DFT results

Compound, Space group, System, Functional, Result, measured
CdMg3Se2Te2, R3m, at 2 GPa, r2SCAN, lattice constant a 4.354 Å; lattice constant c 42.65 Å; density 4.257 g/cm³; mean distance to the nearest neighbour 2.618 Å; mean distance from the Mg site to its 4 nearest neighbours 2.663 Å, -
AgSc4AlSe8 (silver scandium aluminum selenide), "P-42m, No. 111", -, HSE06, lattice constant a 5.997 Å; lattice constant c 11.46 Å; density 3.812 g/cm³; mean distance to the nearest neighbour 2.490 Å; shortest distance from Ag to its first shell of neighbours 2.677 Å; longest distance from Ag to its first shell of neighbours 2.677 Å, -
wurtzite GaAs, P63mc, -, HSE06, lattice constant a 4.002 Å; lattice constant c 6.593 Å; density 5.254 g/cm³; mean distance to the nearest neighbour 2.455 Å; shortest distance from As to its first shell of neighbours 2.455 Å; longest distance from As to its first shell of neighbours 2.467 Å, "a = 3.989, c = 6.564 Å (powder); GaAs (F-43m): density 5.3 g/cm³ (298 K)"
Zr2FeSi2 (zirconium iron silicide), "C2/m, No. 12", -1% axial strain in the [001] direction, r2SCAN, lattice constant a 9.851 Å; lattice constant b 3.915 Å; lattice constant c 9.370 Å; density 6.146 g/cm³; mean distance to the nearest neighbour 2.456 Å; shortest distance from Si to its first shell of neighbours 2.245 Å, -
chalcopyrite CuAlS2, -, "(001) biaxial strain, ε = +1%", HSE06, lattice constant a 5.384 Å; lattice constant c 10.34 Å; density 3.427 g/cm³; mean distance to the nearest neighbour 2.282 Å; shortest distance from Cu to its first shell of neighbours 2.341 Å; longest distance from Cu to its first shell of neighbours 2.341 Å, "unstrained CuAlS2 (I-42d): density 3.45 g/cm³; unstrained CuAlS2 (chalcopyrite, I-42d): a = 5.333, c = 10.435 Å (single crystal, X-ray powder diffraction)"
NbIrCo2, Amm2, +2% uniaxial strain along [010], r2SCAN, lattice constant a 4.210 Å; lattice constant b 5.452 Å; lattice constant c 9.105 Å; density 12.81 g/cm³; mean distance to the nearest neighbour 2.559 Å; shortest distance from Co to its first shell of neighbours 2.538 Å, -
fergusonite DyNbO4, -, -, PBEsol, lattice constant a 7.001 Å; lattice constant b 10.92 Å; lattice constant c 5.058 Å; density 7.285 g/cm³; mean distance to the nearest neighbour 1.954 Å; β of the conventional cell 131.2 °, "b = 11 Å (diffraction, on the paper's own axes)"
Fr3YLu2S6, C2/m, -, HSE06, lattice constant a 7.031 Å; lattice constant b 12.18 Å; lattice constant c 8.488 Å; density 6.182 g/cm³; mean distance to the nearest neighbour 2.934 Å; β of the conventional cell 106.0 °, -
TaPtSe3Te, "Cm, No. 8", -, r2SCAN+D3(BJ), lattice constant a 14.00 Å; lattice constant b 3.641 Å; lattice constant c 6.157 Å; density 8.705 g/cm³; mean distance to the nearest neighbour 2.543 Å; β of the conventional cell 115.8 °, -
MgCd2Zn3Te6 (magnesium cadmium zinc telluride), "Cm, No. 8", -, r2SCAN, lattice constant a 14.91 Å; lattice constant b 4.461 Å; lattice constant c 12.63 Å; density 5.307 g/cm³; mean distance to the nearest neighbour 2.694 Å; β of the conventional cell 115.6 °, -
Sc3TeS2, "P-3m1, No. 164", "(0001) biaxial strain, ε = -2.25%", r2SCAN+D3(BJ), lattice constant a 3.674 Å; lattice constant c 22.25 Å; density 4.171 g/cm³; mean distance to the nearest neighbour 2.656 Å; shortest distance from Te to its first shell of neighbours 2.860 Å; longest distance from Te to its first shell of neighbours 2.946 Å, -
AgTaO3 (silver tantalum oxide), "C2/m, No. 12", 6 GPa, r2SCAN, lattice constant a 10.07 Å; lattice constant b 3.787 Å; lattice constant c 6.775 Å; density 8.879 g/cm³; mean distance to the nearest neighbour 1.969 Å; shortest distance from Ta to its first shell of neighbours 1.826 Å, AgTaO3 (perovskite type) at ambient pressure: density 9.244 g/cm³ (X-ray cell volume)
Cu-Ga compound Cu8Ga, "I4/mmm, No. 139", -1% axial strain in the [001] direction, r2SCAN, lattice constant a 7.664 Å; lattice constant c 3.611 Å; density 9.052 g/cm³; mean distance to the nearest neighbour 2.532 Å; shortest distance from Cu to its first shell of neighbours 2.526 Å; longest distance from Cu to its first shell of neighbours 2.578 Å, -
Sr2CuO3 (strontium copper oxide), "Immm, No. 71", -, r2SCAN, lattice constant a 3.516 Å; lattice constant b 3.934 Å; lattice constant c 12.62 Å; density 5.456 g/cm³; mean distance to the nearest neighbour 2.138 Å; shortest distance from Sr to its first shell of neighbours 2.513 Å, "a = 3.503, b = 3.916, c = 12.716 Å (diffraction, on the paper's own axes)"
Mg-Sc-Au compound MgScAu, "P-62m, No. 189", -, r2SCAN, lattice constant a 7.329 Å; lattice constant c 3.887 Å; density 7.335 g/cm³; mean distance to the nearest neighbour 2.797 Å, -
La-Ru-Al-Ga compound La4Ru4AlGa, "C2, No. 5", -, r2SCAN, lattice constant a 10.16 Å; lattice constant b 5.932 Å; lattice constant c 7.880 Å; density 7.917 g/cm³; mean distance to the nearest neighbour 2.593 Å; β of the conventional cell 111.0 °, -
Ag4CuIn5, P3m1, -, r2SCAN, lattice constant a 3.202 Å; lattice constant c 22.85 Å; density 8.751 g/cm³; mean distance to the nearest neighbour 2.877 Å, -
Zr3TiO8 (zirconium titanium oxide), "P-43m, No. 215", 2.5 GPa, HSE06, lattice constant a 5.045 Å; density 5.812 g/cm³; mean distance to the nearest neighbour 1.989 Å; shortest distance from O to its first shell of neighbours 1.848 Å; longest distance from O to its first shell of neighbours 2.090 Å; change in volume -1.045 %, -
SiGe, "P-6m2, No. 187", -, PBEsol, lattice constant a 3.902 Å; lattice constant c 6.443 Å; density 3.937 g/cm³; mean distance to the nearest neighbour 2.378 Å, -
Sc2SeTe2, "R3m, No. 160", "(0001) biaxial strain, ε = -1.2%", r2SCAN+rVV10, lattice constant a 3.982 Å; lattice constant c 60.05 Å; density 5.125 g/cm³; mean distance to the nearest neighbour 2.800 Å; shortest distance from Se to its first shell of neighbours 2.620 Å; longest distance from Se to its first shell of neighbours 2.866 Å, -
YTaGe (yttrium tantalum germanide), "P4/nmm, No. 129", -, r2SCAN, lattice constant a 4.030 Å; lattice constant c 7.785 Å; density 8.998 g/cm³; mean distance to the nearest neighbour 2.841 Å, -
YbPt5, Cm, +2% biaxial strain in the (001) plane, PBEsol, lattice constant a 9.213 Å; lattice constant b 5.357 Å; lattice constant c 5.183 Å; density 18.44 g/cm³; mean distance to the nearest neighbour 2.704 Å; shortest distance from Pt to its first shell of neighbours 2.595 Å, -
CuFeBr2I2, "P1, No. 1", "(010) biaxial strain, ε = +2%", HSE06, lattice constant a 6.436 Å; lattice constant b 6.325 Å; lattice constant c 7.091 Å; density 3.879 g/cm³; mean distance to the nearest neighbour 2.453 Å; shortest distance from Br to its first shell of neighbours 2.364 Å, -
Ti-Ni compound TiNi3, "Pmmn, No. 59", -, r2SCAN, lattice constant a 4.069 Å; lattice constant b 5.056 Å; lattice constant c 4.466 Å; density 8.094 g/cm³; mean distance to the nearest neighbour 2.492 Å, -
C2H3P, "Cmc21, No. 36", 3 GPa, HSE06+D3, lattice constant a 5.742 Å; lattice constant b 5.108 Å; density 1.475 g/cm³; mean distance to the nearest neighbour 1.224 Å; shortest distance from P to its first shell of neighbours 1.536 Å; longest distance from P to its first shell of neighbours 1.536 Å, -
In3GaS4Te2, "Cm, No. 8", 6 GPa, r2SCAN, lattice constant a 12.80 Å; lattice constant b 3.863 Å; lattice constant c 11.09 Å; density 5.291 g/cm³; mean distance to the nearest neighbour 2.427 Å; shortest distance from Te to its first shell of neighbours 2.567 Å, -
NbC (niobium carbide), "P-6m2, No. 187", +1.6% axial strain in the [0001] direction, r2SCAN, lattice constant a 3.048 Å; lattice constant c 2.908 Å; density 7.444 g/cm³; mean distance to the nearest neighbour 2.283 Å; shortest distance from C to its first shell of neighbours 2.283 Å; longest distance from C to its first shell of neighbours 2.283 Å, "unstrained NbC (cubic, Fm-3m): density 7.82 g/cm³ (298 K)"
In2Ga4Te5Se, Cm, +1.5% biaxial strain in the (010) plane, HSE06+D3, lattice constant a 18.13 Å; lattice constant b 4.091 Å; lattice constant c 10.83 Å; density 5.224 g/cm³; mean distance to the nearest neighbour 2.615 Å; shortest distance from Se to its first shell of neighbours 2.453 Å, -
Hf2Pt3Ni3, Pmmm, -, r2SCAN, lattice constant a 3.852 Å; lattice constant b 3.899 Å; lattice constant c 7.681 Å; density 16.09 g/cm³; mean distance to the nearest neighbour 2.704 Å, -
Ga5Al3AsSb7, Pmm2, -, r2SCAN, lattice constant a 4.309 Å; lattice constant b 8.629 Å; lattice constant c 12.17 Å; density 4.977 g/cm³; mean distance to the nearest neighbour 2.613 Å, -
C10H6Se2, "P-1, No. 2", 0.5 GPa, HSE06+D3, lattice constant a 5.656 Å; lattice constant b 7.755 Å; lattice constant c 9.916 Å; density 2.249 g/cm³; mean distance to the nearest neighbour 1.237 Å; mean distance from the Se site to its 2 nearest neighbours 1.873 Å, -
Ir-Co-Al compound Ir4CoAl5, "P4/mmm, No. 123", "(001) biaxial strain, ε = -1.2%", r2SCAN, lattice constant a 2.934 Å; lattice constant c 15.02 Å; density 12.37 g/cm³; mean distance to the nearest neighbour 2.542 Å; shortest distance from Ir to its first shell of neighbours 2.565 Å; longest distance from Ir to its first shell of neighbours 3.058 Å, -